Calculated properties

- dolomite (calcium magnesium dicarbonate): revPBE ε_inf 2.70
- bertrandite Be4Si2O7(OH)2: RPBE K0 79 GPa; vs observed: bulk modulus = 72 GPa (bertrandite, high-pressure X-ray diffraction)
- C15 SmRh2: BLYP a-axis lattice constant 7.739 Å; vs observed: a = 7.537 Å (powder X-ray diffraction at room temperature)
- Heusler Co2MnSi (Fm-3m): PBEsol net magnetization 1.25 μB per atom; vs observed: saturation moment per atom = 1.25 μB (Heusler L2_1, low temperature magnetometry)
- cubic KI (potassium iodide) (Fm-3m), on the r2SCAN+rVV10 structure: mBJ calculated minimum direct band gap 5.89 eV; vs observed: band gap = 6.2 eV (B1 (NaCl-type))
- monoclinic CaAlSiN3 (calcium aluminum silicon nitride) (Cc): PBE0 a-axis lattice constant 9.847 Å, lattice parameter b 5.646 Å, lattice parameter c 5.033 Å, lattice angle β 90.11 °
- ulexite (NaCaB5O6(OH)6·5H2O): revTPSS calculated band gap 5.45 eV
- KBiSe2 (R-3m): r2SCAN a-axis lattice constant 4.283 Å, lattice parameter c 23.106 Å; vs observed: a = 4.264, c = 23.029 Å (298 K, synchrotron powder diffraction)